Computed values

| Crystal | Symmetry | System | Theory | Result | measured |
|---|---|---|---|---|---|
| MgRh2In | Fm-3m, No. 225 | - | TM | near-Fermi-level density of states (DOS, window half-width ≈ 0.2 eV) 0.334 states/eV per atom; average electron speed at the Fermi level 6.902 10⁵ m/s | - |
| CuAuSn | R-3m, No. 166 | - | WC | near-Fermi-level density of states (DOS, window half-width ≈ 0.2 eV) 0.355 states/eV per atom | - |
| AlSc4Zr | P4/mmm, No. 123 | - | DFT (r2SCAN) | near-Fermi-level density of states (DOS, window half-width ≈ 0.2 eV) 1.117 states/eV per atom; ħω_p (directional average) 2.782 eV; unscreened plasma energy in the basal plane 3.131 eV; free-carrier plasma energy in the c direction 1.903 eV; direction-averaged ρλ 17.07 10⁻¹⁶ Ω m²; bulk resistivity × MFP, basal plane 14.45 10⁻¹⁶ Ω m² | - |
| LuNi2B2C | I4/mmm | +0.5% uniaxial strain along [001] | DFT (r2SCAN) | near-Fermi-level density of states (DOS, window half-width ≈ 0.2 eV) 0.498 states/eV per atom; ħω_p (directional average) 4.808 eV; unscreened plasma energy in the basal plane 4.837 eV; free-carrier plasma energy in the c direction 4.747 eV; direction-averaged ρλ 9.521 10⁻¹⁶ Ω m²; bulk resistivity × MFP, basal plane 9.600 10⁻¹⁶ Ω m² | unstrained LuNi2B2C (I4/mmm): plasma energy = 4 eV (quoted from Bommeli et al. 1997), plasma energy = 3.3 eV (in the basal plane, infrared reflectance), plasma energy = 4 eV (single crystal) |
| NiSn | P63/mmc, No. 194 | - | SCAN | near-Fermi-level density of states (DOS, window half-width ≈ 0.2 eV) 0.481 states/eV per atom; average electron speed at the Fermi level 7.505 10⁵ m/s | - |
| InGa3NAs3 | Pm, No. 6 | +3% (010) biaxial strain | DFT (LDA) | near-Fermi-level density of states (DOS, window half-width ≈ 0.2 eV) 0.091 states/eV per atom; strain energy 18.84 meV atom⁻¹; mean in-plane stress (negative in compression) 4.725 GPa | - |
| Zr2Nb2Pd | I4/mmm | - | SCAN | near-Fermi-level density of states (DOS, window half-width ≈ 0.2 eV) 0.881 states/eV per atom | - |
| La2PdCu | Fm-3m, No. 225 | - | BEEF-vdW | near-Fermi-level density of states (DOS, window half-width ≈ 0.2 eV) 1.050 states/eV per atom; Voigt–Reuss–Hill shear modulus 17.15 GPa; Hill-averaged Young's modulus 46.91 GPa; elastic constant C11 84.15 GPa; elastic constant C12 46.56 GPa; elastic constant C44 16.13 GPa | - |
| beta-Sn | I41/amd | -2% biaxial strain in the (110) plane | PBEsol+D3(BJ) | near-Fermi-level density of states (DOS, window half-width ≈ 0.2 eV) 0.436 states/eV per atom; average electron speed at the Fermi level 13.47 10⁵ m/s; ħω_p (directional average) 9.522 eV; direction-averaged ρλ 7.988 10⁻¹⁶ Ω m²; strain energy 7.925 meV atom⁻¹; mean in-plane stress (negative in compression) -2.388 GPa | - |
| VMoP2 | Pmc21 | - | optB88-vdW | near-Fermi-level density of states (DOS, window half-width ≈ 0.2 eV) 0.614 states/eV per atom | - |
| AgAs | P-3m1, No. 164 | - | hybrid DFT (HSE06) | near-Fermi-level density of states (DOS, window half-width ≈ 0.2 eV) 0.317 states/eV per atom; average electron speed at the Fermi level 8.002 10⁵ m/s | - |
| NiAs-type aluminum monophosphide | - | - | hybrid DFT (HSE06) | near-Fermi-level density of states (DOS, window half-width ≈ 0.2 eV) 0.103 states/eV per atom | - |